Computed values

We ran PBEsol on a Zr substitutional on Ga in CsCl-type CoGa (substitution level 1/16) and found that its DOS near EF (about ±0.4 eV) is 0.609 states/eV per atom, its spin polarization near the Fermi level is 6.17 %, its total spin moment per cell is 1.717 μ_B and its largest on-site spin moment is 0.121 μ_B.
When a Mg substitutional on Al (site 3 of 8) in Al₈PAs₅Sb₂ (Cm) (substitution level 1/24) is calculated with r2SCAN, the cell length a is 7.057 Å, the unit-cell edge length b is 4.080 Å, the unit-cell edge length c is 27.05 Å, the average distance from the impurity site to the 4 nearest atoms is 2.585 Å and the volumetric strain based on volume per atom is 0.516 %.
We ran OFR2 on Hf₂Zn (I4/mmm) (remark: doubtful: it includes the strain energy of another functional's geometry) and found that its formation energy from the elements is -0.2 eV atom⁻¹.
When Zr₆V₅BiC₂ (R3m) (dopants far apart) is calculated with r2SCAN+rVV10+SOC, the DOS near EF (about ±0.4 eV) is 1.113 states/eV per atom.
We ran optPBE-vdW on a neutral Ni monovacancy (site 3 of 3) in Fe₂Pt₃Ni₃ (Pmmm) (32-atom cell, μi = μi(pure element)) (remark: doubtful: it includes the strain energy of another functional's geometry) and found that its E_f is 1.2 eV.
When the Ba₃Si₂As₄ (001) surface (C2/c) (9.7 Å thin film) is calculated with PET-OMat-S (machine-learned potential), the E_surf is 0.3 J/m2.
When the (100) surface of In4AlP2Sb3 (C2) (9.7 Å film) is calculated with PET-MAD-S 1.6 (machine-learned potential), the E_surf is 0.7 J/m2.
We ran TM on a S substitutional on F (2-fold site) in Zn₂SiF₈ (C2/m) (substitution level 1/24) and found that its total spin moment per cell is 1 μ_B and its largest on-site spin moment is 0.537 μ_B.
When Fe₂Co₂Pd₄As₃P (Fmm2) is calculated with BLYP (remark: doubtful: it includes the strain energy of another functional's geometry), the ΔE_mix vs. P4̄m2 FeCoPd₂P₂ and P4̄m2 FeCoPd₂As₂ is 32.62 meV/atom.
We ran PBEsol on Au3Ag2Sn2 (C2/m) and found that its DOS near EF (about ±0.4 eV) is 0.318 states/eV per atom.
When the SrIrIn₂ (001) surface (Cmcm) (12.1 Å thin film) is calculated with r2SCAN+SOC (remark: doubtful: it includes the strain energy of another functional's geometry), the E_surf is 0.9 J/m2.
We ran PBEsol on Y2FeIrGa4 (Amm2) (remark: not the ground state) and found that its DOS near EF (about ±0.2 eV) is 0.784 states/eV per atom, its spin polarization near the Fermi level is -29.31 %, its Hill-averaged shear modulus GH is 43.18 GPa, its Young's modulus (Voigt–Reuss–Hill average) is 114.2 GPa, its largest on-site spin moment is 1.860 μ_B and its Poisson's ratio (Voigt–Reuss–Hill average) is 0.323.
When the LaNiCu₂ (112̄0) surface (R3m) (6.2 Å thin film) is calculated with HSE06, the DOS near EF (about ±0.2 eV) is 0.368 states/eV per atom.
When a Mo substitutional on Ga in SC16 gallium arsenide (substitution level 1/16) is calculated with PBEsol, the total spin moment per cell is 1.074 μ_B and the largest on-site spin moment is 0.777 μ_B.
We ran r2SCAN+rVV10 on Ti₃Co₂ (P4/mmm) and found that its net magnetic moment μ is 0.3 μB per atom.
When the Cs₃CoH₆ (110) surface (Fm3̄m) (12.4 Å thin film) is calculated with r2SCAN, the E_surf is 0.3 J/m2.
We ran HSE06 on the Ba₂Pt₆GeAs (112̄0) surface (R3̄m) (6.7 Å thin film) and found that its work function Φ is 4.3 eV.
When MgV2Cl6 (C2/m) is calculated with r2SCAN+D3(BJ) (remark: not the ground state), the volume per atom is 22 Å^3/atom.
We ran HSE06 on W substituting for Y in β-Y2Si2O7 (C2/m) (1 in 6) (remark: doubtful) and found that its largest on-site spin moment is 1.766 μ_B.
When a Zr substitutional on Al in Ta₄AlC₃ MAX phase (dopant: Zr, 25%) is calculated with HSE06, the DOS near EF (about ±0.4 eV) is 0.285 states/eV per atom.
We ran HSEsol on the (100) surface of La6AgGa (I4/mmm) (10.6 Å film) and found that its work function Φ is 2.9 eV.
We ran PBEsol on the SrNiAl₂ (001) surface (Cmcm) (10.7 Å thin film) and found that its work function Φ is 3.8 eV.
When a (110) film of Ba2AuSb (about 12 Å thick (on the ordered crystal's own axes), with P for the outermost Sb) is calculated with r2SCAN, the ionisation energy is 2.9 eV.
We ran PBEsol on the Nb₃V₅ (100) surface (Cmmm) (7.8 Å thin film) and found that its work function Φ is 3.8 eV.
When an Al substitutional on Sn in SnB₂O₃F₂ (P31m) (substitution level 1/8) is calculated with PBEsol (remark: doubtful: it includes the strain energy of another functional's geometry), the energy of substitution is 0.0 eV.
When TiCr2MnO8 (Cm) is calculated with HSE06, the formation energy from the elements is -2.1 eV atom⁻¹.
We ran PET-OMat-S (machine-learned potential) on the La₅FeAg₂ (010) surface (Pbam) (12.2 Å thin film) and found that its E_surf is 0.5 J/m2.
Measurements on Ba2CaWO6 (I4/m) find a volume of 14.81 Å³/atom (diffraction). When barium calcium tungstate (Ba₂CaWO₆) (Fm3̄m) is calculated with PBEsol, the volume per atom is 15 Å^3/atom.
We ran HSE12 on a 2D slab of CdHgTe₂ (P2₁/c) (3L) and found that its EA is 4.2 eV.
We ran HSE06 on Sr substituting for Eu in EuPt4In (F-43m) (1 in 4) (remark: doubtful: it includes the strain energy of another functional's geometry) and found that its energy of substitution is 0.3 eV.
We ran HSE06 on the Y₄CuZn₂Ga (112̄0) surface (R3̄m) (9.9 Å thin film) and found that its work function Φ is 3.5 eV.
When an Al substitutional on Si in epsilon-FeSi-type nickel monosilicide (substitution level 1/16) is calculated with optB88-vdW (remark: doubtful: the average over energy may be far from the value at the Fermi level itself, and can even change the other way), the DOS near EF (about ±0.4 eV) is 0.337 states/eV per atom.